{"compound": "ilmenite NiTiO3", "space_group": "R-3", "system": "at 12 GPa", "method": "PBEsol+SOC", "net moment [μB per atom]": 0.40, "experimental value": "NiTiO3 (R-3) at ambient pressure: saturation moment per atom = 0.446 μB (in a saturating field, 1.5 K, pulsed-field magnetisation)"}
{"compound": "InGa2TiP4", "space_group": "P-42m", "system": "constrained to the InGa2AlP4 lattice", "method": "r²SCAN", "net moment [μB per atom]": 0.12}
{"compound": "Ni2RuTaO6", "space_group": "R3", "method": "AM05", "net moment [μB per atom]": 0.10}
{"compound": "Na4NiO4", "space_group": "C2/m", "method": "r2SCAN+SOC", "net moment [μB per atom]": 0.22}
{"compound": "CuIn4GaO8", "space_group": "F-43m", "method": "r²SCAN", "net moment [μB per atom]": 0.02}
{"compound": "Ti3Ru", "space_group": "Fm-3m", "method": "r2SCAN+SOC", "net moment [μB per atom]": 0.72}
{"compound": "UIr3B2", "space_group": "P6/mmm", "system": "+1.5% axial strain in the [0001] direction", "method": "LDA", "net moment [μB per atom]": 0.30}
{"compound": "MnCoPt6", "space_group": "P4mm", "method": "HSE06", "net moment [μB per atom]": 0.00}